## NbBiCa2O6 (No. 38), Sr substitutional on Ca (SrCa), 1/8 substitution
r²SCAN results
lattice parameter a: 7.461 Å
unit-cell parameter b: 5.968 Å
c-axis lattice parameter: 9.475 Å
mean dopant–neighbour distance over the 5 closest atoms: 2.518 Å
volumetric strain based on volume per atom: 0.402 %

## ordered MoS0.75Se1.25 (No. 156)
PBE+D3(BJ) results
lattice parameter a: 3.227 Å
c-axis lattice parameter: 24.98 Å

## NiCoFe2B2 (No. 42)
PBE results
lattice parameter a: 4.201 Å
unit-cell parameter b: 7.021 Å
c-axis lattice parameter: 7.227 Å
theoretical density: 7.819 g/cm³
average nearest-neighbour interatomic distance: 2.134 Å
minimum distance between any two atoms: 2.100 Å

## GaTi2Si, (010)-oriented film, ~10 Å thick, indexed on the ordered crystal's axes
PBE results
lattice parameter a: 3.685 Å
unit-cell parameter b: 6.725 Å
average nearest-neighbour interatomic distance: 2.558 Å
vertical height h between the lowest and highest atoms: 9.896 Å

## BaN2 (No. 15)
PBEsol results
lattice parameter a: 7.059 Å
unit-cell parameter b: 4.356 Å
c-axis lattice parameter: 7.169 Å
theoretical density: 5.153 g/cm³
average nearest-neighbour interatomic distance: 1.684 Å
β (conventional cell): 104.8 degrees
expt.: a = 7.175, b = 4.396, c = 7.239 Å (powder neutron diffraction, on the paper's own axes)

## NbTi5N6 (No. 12)
PBEsol results
lattice parameter a: 9.936 Å
unit-cell parameter b: 2.995 Å
c-axis lattice parameter: 8.468 Å
theoretical density: 6.062 g/cm³
average nearest-neighbour interatomic distance: 2.095 Å
β (conventional cell): 115.2 degrees

## Ag2Li (No. 10)
PBEsol results
lattice parameter a: 4.847 Å
unit-cell parameter b: 2.834 Å
c-axis lattice parameter: 7.056 Å
theoretical density: 7.784 g/cm³
average nearest-neighbour interatomic distance: 2.757 Å
β (conventional cell): 101.5 degrees

## OsSbSe (P21/c)
PBEsol results
lattice parameter a: 6.382 Å
unit-cell parameter b: 6.307 Å
c-axis lattice parameter: 6.425 Å
theoretical density: 10.91 g/cm³
average nearest-neighbour interatomic distance: 2.506 Å
β (conventional cell): 113.0 degrees
expt.: density 10.89 g/cm³ (arsenopyrite type, 298 K, X-ray density)